Calculated properties

Compound; Symmetry; Case; Method; Remark; Result; observed
delafossite AgInO2; R-3m, no. 166; In-site Fe (FeIn), doped with 14.3% iron; GGA-PBEsol; -; "M_tot per cell 1.073 μB; largest local spin magnetic moment μ_spin 1.068 μB"; -
LaNi3Zn2; -; (110) slab, thickness ≈ 12 Å, indices referred to the ordered cell, Pt substituted for the outermost Ni; MS-B86bl; -; work function 3.8 eV; -
K2YSbTe4; P2/m, no. 10; Te-site I (ITe) (next to 2 Sb and 1 Y), 1 out of 16; GGA-PBEsol; -; "computed widest DOS gap near the Fermi level EF 1.123 eV; computed energy separation between the highest filled and lowest empty states 0.000 eV"; -
Sc2GeSb2Te7; P-3m1, no. 164; -; r2SCAN+rVV10; -; "unit-cell parameter a 4.202 Å; c-axis length 24.18 Å"; -
PNF2; Cmc21, no. 36; -; rVV10; -; volume 14 Å3/atom; volume = 14.20 Å³/atom (diffraction)
Cu2CdGeS2Te2; P1, no. 1; -; GGA-PBEsol; -; "photon energy at which the absorption coefficient reaches 10 μm⁻¹ 1.162 eV; reflectance (589 nm) 31.21 %; refractive index at a wavelength of 589 nm 3.197; k at 589 nm 0.987; refractive index at a wavelength of 193 nm 1.755; k at 193 nm 2.130"; -
ScZrN2; R-3m, no. 166; -; HISS; -; "DOS within ~0.2 eV of EF 0.201 states/eV per atom; Fermi-surface average of vF 9.536 10⁵ m/s"; -
RbK2BiI6; R3, no. 146; K-site Cs (CsK) (site 1 of 2), 1 out of 8; evGW0@r2SCAN; -; "computed widest DOS gap near the Fermi level EF 5.221 eV; computed energy separation between the highest filled and lowest empty states 5.221 eV"; -
RhAuCuZn; F-43m; (110) surface, 6.4 Å film; r2SCAN+D3(BJ)+SOC; -; work function 4.9 eV; -
Mg3Y3PtGa2; P31m, no. 157; neutral Y vacancy (VY), 27-site supercell, all Δμ = 0 relative to the elemental phases; r²SCAN; -; formation energy E_f 3.7 eV; -
MgSn5; P-62m, no. 189; -; GGA-PBEsol; doubtful; DOS within ~0.4 eV of EF 0.501 states/eV per atom; -
Co4PtNi (11-20); P6/mmm, no. 191; film thickness 4.0 Å; HSE; doubtful: it includes the strain energy of another functional's geometry; surface formation energy 1.7 J/m^2; -